1. Sn4Ni3 (C2/m, monoclinic), (010) plane strained biaxially by -0.8%: PET-OMAD-S (machine-learned potential) strain energy per atom 1.067 meV/atom, average in-plane stress (σxx + σyy)/2 (tensile > 0) -1.272 GPa
2. GeSc2Se2Te2, sheet: RPBE (remark: doubtful: it includes the strain energy of another functional's geometry) enthalpy of formation -1.05 eV/atom
3. Li2AgHF2 (P-3m1), -2.25% biaxial strain in the (0001) plane: PBE+D3(BJ) cell volume per atom 9.7 Å³/atom
4. RuSe2 (P-3m1, trigonal): DFT-LDA bulk modulus B0 80 GPa
5. GeSe, sheet, +0.75% biaxial strain in its plane: HSE calculated smallest direct gap 1.604 eV
6. AlGa2In3N6 (P3m1, trigonal): HSE calculated band gap 1.21 eV
7. Hg2STe (Pmmn): MACE-MPA-0 (machine-learned potential) cell volume per atom 25.8 Å³/atom
8. L12 Pt3Mn: WC cell volume per atom 14.7 Å³/atom [experiment: volume = 14.83 Å³/atom (diffraction)]
9. InB3N4 (P3m1, trigonal): GGA-PBE (remark: without LO-TO splitting) highest optical phonon frequency at Γ 1176 1/cm
10. FePtNi2 (R-3m): GGA-PBE enthalpy of formation -0.03 eV/atom
11. NbErO2 (R-3m, rhombohedral): GGA-PBEsol lattice parameter along the a axis 3.230 Å, lattice parameter c 15.61 Å, volumetric mass density 10.32 g/cm3, average distance from each atom to its closest neighbor 2.260 Å
12. HfZrBi2Br2, sheet: DFT-LDA electronic DOS in a window of about ±0.2 eV centered on the Fermi energy 0.512 states/eV per atom
13. AlAg2Co (P3m1, trigonal), +1.5% uniaxial deformation along [11-20], cell otherwise fixed: PET-OMat-S (machine-learned potential) strain energy per atom 1.592 meV/atom, uniaxial stress (+ tensile, − compressive) 2.112 GPa
14. MgCd5Se3Te3 (P3m1): PBE+D3(BJ) (remark: doubtful: the cell isn't fully relaxed) enthalpy of formation -0.59 eV/atom
15. IrCoMn (Imma, orthorhombic): GGA-PBEsol (remark: not the ground state) electronic DOS in a window of about ±0.2 eV centered on the Fermi energy 1.216 states/eV per atom, DOS spin polarization near EF -11.62 %, maximum atom-resolved spin moment 3.631 μ_B
16. CuSbS2 (C2/c, monoclinic): HSE calculated smallest direct gap 1.882 eV [experiment: CuSbS2 (Pnma): smallest direct gap = 1.6 eV (300 K, optical absorption)]
17. GeSi3 (R-3m, rhombohedral): GFN1-xTB (tight binding) cell volume per atom 23.6 Å³/atom
18. Fe2AlSi (Fm-3m, cubic): r²SCAN (remark: doubtful: it includes the strain energy of another functional's geometry) enthalpy of formation -0.22 eV/atom
19. ZrMo2TiSi4 (Pmm2): LAK (remark: doubtful: it includes the strain energy of another functional's geometry) enthalpy of formation -0.19 eV/atom
20. SnMg4O5 (R-3m, rhombohedral): MACE-MPA-0 (machine-learned potential) wavenumber of the lowest-lying optical phonon at the Brillouin zone centre (negative if imaginary) -72.54 1/cm
21. MoWO6 (P4mm, tetragonal): GGA-PBEsol lattice parameter along the a axis 5.304 Å, lattice parameter c 3.963 Å, volumetric mass density 5.596 g/cm3, average distance from each atom to its closest neighbor 1.817 Å, maximum first-shell bond length around oxygen 1.900 Å
22. GaIn2Sb3 (I-4m2, tetragonal): PBEsol+D3 cell volume per atom 32.5 Å³/atom
23. B27 TiSi: GGA-PBEsol maximum first-shell bond length around silicon 2.741 Å
24. InN, (0001) plane strained biaxially by +3%: PW91 cell volume per atom 16.5 Å³/atom [experiment: unstrained InN (P63mc): volume = 15.39 Å³/atom (diffraction)]